[PET-OMat-S (machine-learned potential)] WAlO₄ [C2/m, no. 12] (remark: doubtful): volume = 10.6 Å³/atom [lab value: volume = 9.78 Å³/atom (diffraction)]
[HSE06] LuBiO3 [Pnma]: volume = 14.5 Å³/atom
[LDA] Y2Fe2In [P2/m]: volume = 19.3 Å³/atom
[PBEsol] NiBiTe [P3m1, no. 156]: volume = 23.0 Å³/atom
[PBEsol] TaNb₄Si₃ [I4/mcm, no. 140]: volume = 15.7 Å³/atom
[r2SCAN] Mg4Pd2Ag3 [P-3m1]: volume = 16.9 Å³/atom
[PBEsol] ScZrFeGe₂ [C2/m, no. 12]: volume = 16.5 Å³/atom
[PBEsol] HgSe [Pmn21]: volume = 26.7 Å³/atom [lab value: HgSe (F-43m): volume = 28.15 Å³/atom (diffraction)]
[MACE-MPA-0 (machine-learned potential)] BaIrNiCu [R3m, no. 160]: volume = 21.8 Å³/atom
[rVV10] Pt₂SSe₃ [Cm, no. 8]: volume = 21.2 Å³/atom
[PBEsol] InAl4N4Sb [I-4]: volume = 14.0 Å³/atom
[r2SCAN] ThP₂S₆ [P4₂/m, no. 84]: volume = 27.2 Å³/atom